First-principles data

EAM (force field) run on Ru (Fm-3m) finished: cell volume per atom = 14 Å^3/atom; vs expt.: Ru (P63/mmc): volume 13.55 Å³/atom (diffraction)
HSE06 run on Cu2SiSe3 (Cc) finished: calculated minimum vertical band gap = 1.523 eV
r2SCAN+rVV10 run on GeSb4Se7 (P-3m1), at 8 GPa finished: calculated band gap = 0.0 eV
SevenNet-l3i5 (machine-learned potential) run on MoTi2Ge6 (C222), (001) plane strained biaxially by -1% finished: cell volume per atom = 16 Å^3/atom
SCAN+rVV10 run on SnO (Pca21), -1.5% uniaxial strain along [100] finished: absorption edge at α = 10 μm⁻¹ = 2.822 eV, reflectivity at 589 nm = 24.42 %, n(589 nm) = 2.954, k (589 nm) = 0.000, n(193 nm) = 1.511, k (193 nm) = 1.266; vs expt.: unstrained SnO (P4/nmm): refractive index 2.78 (at 589 nm)
PBEsol run on W7V2 (P-3m1) finished: calculated band gap = 0.0 eV
PET-MAD-S 1.6 (machine-learned potential) run on SnAuSb (P2_13), (001) plane strained biaxially by +1% finished: energy relative to the unstrained structure = 1.747 meV per atom, mean in-plane normal stress in the tension-positive convention = 1.109 GPa
HSE12 run on Ta2N (P-31m), uniaxial strain ∥ [1-100]: +2.4%, transverse dimensions constant finished: calculated band gap = 0.0 eV; vs expt.: unstrained Ta2N (phase not stated): band gap 0 eV (metallic, no gap)
r2SCAN run on VHf2TiO8 (C222), (100) plane strained biaxially by +1% (remark: doubtful) finished: DOS within ~0.4 eV of EF = 0.115 states/eV per atom, energy relative to the unstrained structure = 1.628 meV per atom
LDA run on Ru2NiSn (P4/mmm) finished: cell volume per atom = 14 Å^3/atom
r2SCAN run on PtCoMnV (Pmmm) (remark: doubtful) finished: cell volume per atom = 13 Å^3/atom
SevenNet-l3i5 (machine-learned potential) run on PbGeSi (P-3m1) finished: modulus of rigidity (Hill average) = 9.44 GPa, E_Hill = 26.62 GPa, elastic tensor component C11 = 71.79 GPa, elastic tensor component C12 = 32.62 GPa, elastic tensor component C13 = 36.97 GPa, elastic tensor component C33 = 87.97 GPa
optB88-vdW run on Hg4SnSeTe4 (Imm2) finished: harmonic average of the effective mass of holes over crystal directions = 1.621 mₑ
HSE06 run on SnLa2SrO6 (R3), (0001) plane strained biaxially by +1% finished: calculated minimum vertical band gap = 5.325 eV, energy relative to the unstrained structure = 2.230 meV per atom, mean in-plane normal stress in the tension-positive convention = 2.403 GPa
PET-OMat-S (machine-learned potential) run on Al3CoMn2 (P4/mmm), (001) plane strained biaxially by -1.5% finished: energy relative to the unstrained structure = 4.749 meV per atom, mean in-plane normal stress in the tension-positive convention = -4.118 GPa
LDA run on Nb3WS7Te (Pm), at 1.5 GPa finished: DOS within ~0.4 eV of EF = 0.610 states/eV per atom
HSE06+D3 run on In4Ga2Se5S (P3m1), at 8 GPa finished: change in cell volume = -16.53 %
LDA run on Zr4Cr3C2N5 (R3m) finished: DOS within ~0.4 eV of EF = 0.474 states/eV per atom, DOS spin polarization near EF = 29.17 %, largest local magnetic moment (spin contribution) = 2.244 Bohr magnetons
r2SCAN run on CaSb (P6_3/mmc), (0001) plane strained biaxially by +1.5% finished: calculated band gap = 0.0 eV
PET-MAD-S 1.6 (machine-learned potential) run on HfTiC (P4/nmm) finished: bulk modulus B = 180 GPa
optB88-vdW run on CaSr4Ba (Amm2) finished: cell volume per atom = 53 Å^3/atom
vdW-DF2 run on Yb4As2O (I4/mmm) finished: absorption edge at α = 10 μm⁻¹ = 1.686 eV, reflectivity at 589 nm = 31.83 %, n(589 nm) = 3.404, k (589 nm) = 0.762, n(193 nm) = 1.272, k (193 nm) = 1.654
PET-OMat-S (machine-learned potential) run on NbNi2 (I4/mmm) finished: cell volume per atom = 13 Å^3/atom
PBEsol run on MgZr4N5 (Immm) finished: cell volume per atom = 12 Å^3/atom